First-principles data

Compound  Space group  Case  experiment  Theory  Mean atomic volume [Å³/atom]
Sc2O3  R-3  -  Sc2O3 (Ia-3): volume = 11.89 Å³/atom (296 K, diffraction)  rigid-ion Morse (force field)  12
NiInSb  F-43m  -  -  WC  20
ScTi3Co8  R3m  -  -  GGA-PBEsol  12
Hg2CdMgSe4  I-42m  biaxially strained by +3% in the (110) plane  -  r2SCAN meta-GGA  29
NiGeF4  C2/c  -  -  PET-OMat-S (machine-learned potential)  13
double perovskite Ba2CdWO6  Fm-3m  -  -  GGA-PBEsol  14
Pt2TaS2Se4  P3m1  +2% axial strain in the [11-20] direction  -  r2SCAN+D3(BJ)  21
Ga3Zn4CuY2  P-4m2  biaxially strained by +2% in the (100) plane  -  SevenNet-0 (machine-learned potential)  18
WMoV9  Cm  -  -  MACE-MPA-0 (machine-learned potential)  14
InCu6Cd  P-6m2  -  -  GGA-PBEsol  14
rosiaite-type PbSb2O6  -  under 5 GPa  PbSb2O6 (P-31m) at ambient pressure: volume = 14.54 Å³/atom (diffraction)  MS2  14
Al6Rh2IrCo2Ru  Pmm2  -  -  r2SCAN+rVV10  13
SnZnCu2S4  Pm  -  SnZnCu2S4 (I-4): volume = 20.02 Å³/atom (293 K, diffraction)  r2SCAN meta-GGA  20
HfMnCoRh  F-43m  -0.5% uniaxial strain along [001]  -  r2SCAN meta-GGA  15
Zn3Cd2Mg2S7  Cm  -  -  r2SCAN meta-GGA  22
Cu5Sn  Cmmm  at 16 GPa  -  r2SCAN meta-GGA  12
PF3  P63  at 1 GPa  -  r2SCAN+D3(BJ)  15
Pb3PdSr  I4mm  -  -  OFR2  28
Ni4Ca4Si3Ge  R3  biaxially strained by +3% in the (0001) plane  -  HSE06 hybrid DFT  20
Cd3Ni2Zr  P6/mmm  -  -  DFT-LDA  17
AlInTe2  R3m  -  -  PET-OMAD-S (machine-learned potential)  27
CH7N7O4  Pc  biaxially strained by -3% in the (001) plane  unstrained CH7N7O4 (Pc): volume = 9.59 Å³/atom (293 K, diffraction)  PET-OMAD-S+D3(BJ) (machine-learned potential)  9
IrCaNaH6  P4/nmm  -  -  r2SCAN meta-GGA  11
Pt7ScCa2P3  I-4m2  -  -  r2SCAN+SOC  17